{"formula": "HfZr2CN2", "sg": "P3m1", "case": "-1% biaxial strain in the (11-20) plane", "xc": "GGA-PBE", "volume [Å3/atom]": 12.1}
{"formula": "half-Heusler LuAuSn", "case": "under an applied pressure of 3 GPa", "xc": "MACE-MPA-0 (machine-learned potential)", "volume [Å3/atom]": 23.7, "observed": "LuAuSn (F-43m) at ambient pressure: volume = 23.58 Å³/atom (diffraction)"}
{"formula": "CsCl-type LuHg", "xc": "vdW-DF-cx", "volume [Å3/atom]": 22.2, "observed": "volume = 23.46 Å³/atom (diffraction)"}
{"formula": "MgZn7O8", "sg": "C2/m", "xc": "PET-OMAD-S (machine-learned potential)", "volume [Å3/atom]": 9.7}
{"formula": "boron arsenide (BAs)", "sg": "#42", "xc": "LDA", "volume [Å3/atom]": 18.1, "observed": "BAs (F-43m): volume = 13.63 Å³/atom (diffraction)"}
{"formula": "epsilon-indium monoselenide", "xc": "SevenNet-l3i5+D3(BJ) (machine-learned potential)", "volume [Å3/atom]": 29.8}
{"formula": "rock-salt lithium chloride", "sg": "#225", "xc": "GGA-PBE", "volume [Å3/atom]": 17.0, "observed": "volume = 17.00 Å³/atom (diffraction)"}
{"formula": "Ga1 Ti1", "sg": "#129", "xc": "LDA", "volume [Å3/atom]": 15.5}
{"formula": "fluorite silica", "xc": "MACE-MPA-0 (machine-learned potential)", "volume [Å3/atom]": 8.0, "observed": "SiO2 (P3221): volume = 12.56 Å³/atom (298 K, diffraction)"}
{"formula": "rhombohedral lanthanum aluminate", "xc": "r²SCAN", "volume [Å3/atom]": 10.9, "observed": "volume = 11.05 Å³/atom (diffraction)"}
{"formula": "cubic perovskite lead titanate", "xc": "GGA-PBEsol", "volume [Å3/atom]": 12.1, "observed": "PbTiO3 (P4mm): volume = 12.66 Å³/atom (90 K, diffraction)"}
{"formula": "GaScO3", "sg": "R3", "xc": "MACE-MPA-0 (machine-learned potential)", "volume [Å3/atom]": 11.4}